compound & space group & system & method & remark & result & experiment \\
\hline
RbBaP & F-43m & - & vdW-DF-cx & - & energy of formation -0.7 eV/atom & - \\
MgLa$_{2}$CN & Cmmm & 1 + 1 superlattice & r²SCAN & - & volume 20 Å³/atom & - \\
Ag & Im-3m & - & r²SCAN & doubtful & volume 17 Å³/atom & Ag (Fm-3m): volume = 17.06 Å³/atom (diffraction) \\
Y$_{4}$CdPdAg$_{2}$ & P4/nmm & 2 + 2 superlattice & HSE & doubtful: it includes the strain energy of another functional's geometry & energy of formation -0.5 eV/atom & - \\
TaTiW$_{2}$ & P4/mmm & 1 + 1 superlattice & GGA-PBEsol & - & reflectance at 589 nm 51.88 %; refractive index at 193 nm 1.025; extinction coefficient at 193 nm 3.087 & - \\
MoRuSi & Pnma & - & GGA-PBEsol & - & energy of formation -0.4 eV/atom & - \\
CsTmO2 & R-3m & - & HISS & - & net moment 0.5 μB/atom & - \\
RuWCo$_{2}$ & Pmm2 & 3 + 3 superlattice & GGA-PBEsol & - & density 13.70 g/cm³; mean distance to the nearest neighbour 2.516 Å; lattice constant a 2.616 Å; lattice constant b 12.46 Å; lattice constant c 4.495 Å; mean distance from Ru to its 12 nearest neighbours 2.575 Å & - \\
Mg$_{4}$La$_{6}$GaSn & Cmmm & 2 + 2 superlattice & r²SCAN & - & density of states within about 0.4 eV of the Fermi level 0.824 states/eV per atom & - \\
Ni2MnFe & Pmma & 2 + 2 superlattice & GGA-PBEsol & not the ground state & volume 11 Å³/atom & - \\
HfZrTi2Ir2 & Imm2 & 1 + 1 superlattice & r²SCAN & - & mean distance from Hf to its 16 nearest neighbours 3.134 Å & - \\
VCr2 & I4/mmm & - & PBEsol+DMFT & - & calculated band gap 0.0 eV & - \\
Hf$_{3}$Ru$_{2}$Ir & P4/mmm & - & r²SCAN & - & energy of formation -0.9 eV/atom & - \\
UBiTe & P4/nmm & - & HSE & doubtful: it includes the strain energy of another functional's geometry & energy of formation -1.0 eV/atom & - \\
BaCa$_{2}$Zn$_{2}$CdIn & R3m & 1 + 1 superlattice & r2SCAN+SOC & - & density of states within about 0.4 eV of the Fermi level 0.612 states/eV per atom & - \\
MAX-phase V$_{2}$CGe & - & - & GGA-PBEsol & - & energy of formation -0.6 eV/atom & - \\
Ti$_{6}$InSn & Pmm2 & 1 + 1 superlattice & MACE-MPA-0 (machine-learned potential) & - & elastic Debye temperature 301.8 K & - \\
RhPt$_{2}$Ga$_{2}$ & Cmmm & - & r²SCAN & - & energy of formation -0.6 eV/atom & - \\
Cu$_{2}$CdGeSe$_{2}$S$_{2}$ & P-42m & 2 + 2 superlattice & HSE & - & calculated band gap 1.3 eV & - \\
half-Heusler YbPtSb & - & - & GGA-PBEsol & - & energy of formation -1.0 eV/atom & - \\
ZnCdC$_{2}$N$_{4}$ & R-3m & 1 + 1 superlattice & rVV10 & doubtful & hole mass (harmonic mean over directions) 0.723 m_e & - \\
Ba$_{2}$CPNBr$_{2}$ & Cm & - & r²SCAN & - & mean distance from Br to its 4 nearest neighbours 3.319 Å & - \\
Ta$_{2}$Zn$_{3}$Pt$_{3}$ & Pmm2 & 1 + 1 superlattice & mBEEF & doubtful: it includes the strain energy of another functional's geometry & energy of formation -0.4 eV/atom & - \\
LuScNAs & P2$_{1}$/m & 2 + 2 superlattice & PET-OMat-S (machine-learned potential) & - & energy of formation -1.4 eV/atom & - \\